First-principles data

compound; symmetry; theory; remark; bulk modulus B0 [GPa]; experiment
Ag3NO4; P-43m, #215; AM05; -; 93; -
Cr2GaC MAX phase; P63/mmc; PBEsol; -; 203; bulk modulus 188 GPa (powder, synchrotron XRD in a diamond anvil cell to 50 GPa)
TiNb3B4; Pmm2, #25; PET-OMat-S (machine-learned potential); -; 243; -
RhPS; Pmn21, #31; PET-MAD-S 1.6 (machine-learned potential); -; 156; -
C5H4I2OS2; C2/c, #15; HSE06+D3(BJ); -; 12; -
C10H10Cl2CdN6O2; P-1, #2; rVV10; -; 22; -
Rh2Sn3Pb; Fmm2, #42; HSE06; -; 118; -
TaNbAs2; Cm, #8; PET-OMAD-S (machine-learned potential); -; 156; -
Fe3Mn2Pt4Ni3; P2/m, #10; PET-OMat-S (machine-learned potential); not the ground state; 135; -
KNa4Br5; Immm, #71; PBEsol; -; 20; -
hcp Li; P63/mmc, #194; PBEsol; -; 14; Li (Im-3m): bulk modulus 11.1 GPa (polycrystal, 295 K, ultrasonic pulse-echo)
VPd7; I4/mmm; SevenNet-l3i5 (machine-learned potential); -; 160; -
Sr2Pt6Si; C2/m, #12; PBEsol; -; 151; -
Pb3ZnSSe3; Cm, #8; HSE06; -; 25; -
ZnSc2O; R-3m, #166; PBEsol; -; 108; -
In2MoO6; I-42m, #121; r2SCAN; -; 152; -
hexagonal NiSe; P63/mmc, #194; PBEsol; -; 138; -
CoPtNi2Cu4; I4mm, #107; PET-OMat-S (machine-learned potential); -; 175; -
In4Al3As4Sb3; R3m; PET-OMAD-S (machine-learned potential); -; 51; -
In4PSb3; I-42m, #121; PBEsol; -; 48; -
PdSi; Pm-3m, #221; PBEsol; -; 173; -
Ru4Cu2NiAl7; C2/m, #12; PET-OMat-S (machine-learned potential); -; 168; -
CaCdO2; P4/mmm, #123; r2SCAN; -; 131; -
BaB2HfO6; R-3, #148; MACE-MPA-0+D3(BJ) (machine-learned potential); -; 99; -
Ti3SiC; Cmcm, #63; r2SCAN; -; 174; -
Ta4IrZn3; Pmmm, #47; r2SCAN; -; 195; -
Au4Cu3; I4/mmm, #139; r2SCAN; -; 153; -
Au3Cu; Pm-3m, #221; HSE06; -; 142; -
In7As3Bi4; R3m, #160; PET-OMAD-S (machine-learned potential); -; 41; -
Co4CdIn3; P4/mmm; r2SCAN; -; 149; -
Nb6Cu7; R-3m; HSE06; -; 167; -
LaFeIrSi2; C2, #5; PET-OMat-S (machine-learned potential); -; 126; -